DFT results

RuRh₂Pt (space group I4̄m2) by HSE03 -> computed E_gap 0.00 eV
Ba₄SnP (space group P4/mmm) by HSE06 -> computed E_gap 0.00 eV
NiAu₂In, (100)-oriented film, ~8 Å slab cut parallel to {110} of the tetragonal parent structure, with Ag occupying the outermost In sites by HSE06 -> computed E_gap 0.00 eV
RbBS₃ (space group P2₁/c) by HSE06 -> computed E_gap 3.48 eV
CdZn₃Se₄ (space group I4̄2m) by HSE06 -> computed E_gap 2.06 eV [experiment: CdZn3Se4 (alloy, F-43m): band gap 2.46 eV (film, 15 K, photoluminescence)]
Y₃LuSc₄In₂N₁₀ (space group C2) by r2SCAN -> computed E_gap 1.24 eV
YScAlInN4 (space group P2/m) by evGW0@PBEsol -> computed E_gap 2.61 eV
Hg2STe (space group I-42d), (110) surface, 4.4 Å film by N12-SX -> computed E_gap 1.99 eV
In2Ga2BAs5 (space group I-4m2), (100) surface, 5.9 Å film by HSE06 -> computed E_gap 0.00 eV
dirubidium tetrachlorochromate(100) surface (space group I4/mmm), t_film = 5.0 Å by HSE06 -> computed E_gap 2.73 eV
cubic Rb₃Bi(110) surface, t_film = 15.8 Å by HISS+SOC -> computed E_gap 0.00 eV
Sc₄SiGe₃O₁₄ (space group R3̄m) by r2SCAN0 -> computed E_gap 6.62 eV
Y₃Ru₂Zn(101) surface (space group P4/mmm), t_film = 12.9 Å by HISS -> computed E_gap 0.00 eV
NaLiSeO₄(100) surface (space group I4̄), t_film = 13.2 Å by HSE06 -> computed E_gap 5.83 eV
HfTa2C2 (space group Immm), (010) surface, 8.6 Å film by HSE06 -> computed E_gap 0.00 eV
AgCu₄(101) surface (space group P4/nmm), t_film = 10.7 Å by HSE12s -> computed E_gap 0.00 eV
IrSbP(010) surface (space group P2₁/c), t_film = 9.3 Å by r2SCAN -> computed E_gap 0.00 eV
calcium tungsten oxide(010) surface (space group P2/c), t_film = 5.8 Å by revTPSS -> computed E_gap 4.55 eV
AgAsS (space group Pnma), (001) surface, 14.8 Å film by LAK -> computed E_gap 0.00 eV
SrGaAlSe4 (space group P4/nbm), (101) surface, 7.2 Å film by PBEsol+D3 -> computed E_gap 2.05 eV
TaSe2 (space group R-3m) by HSEsol -> computed E_gap 0.00 eV [experiment: TaSe2 (2H, P63/mmc): band gap 0 eV (a metal, no gap)]
LaPd₄In₂(101) surface (space group I4/mmm), t_film = 8.7 Å by HSE06 -> computed E_gap 0.00 eV
Sc5Co4Pd (space group P4/mmm), (110) surface, 6.5 Å film by HSE06 -> computed E_gap 0.00 eV
Sn₃GeO₈(010) surface (space group Immm), t_film = 9.9 Å by HSEsol -> computed E_gap 1.94 eV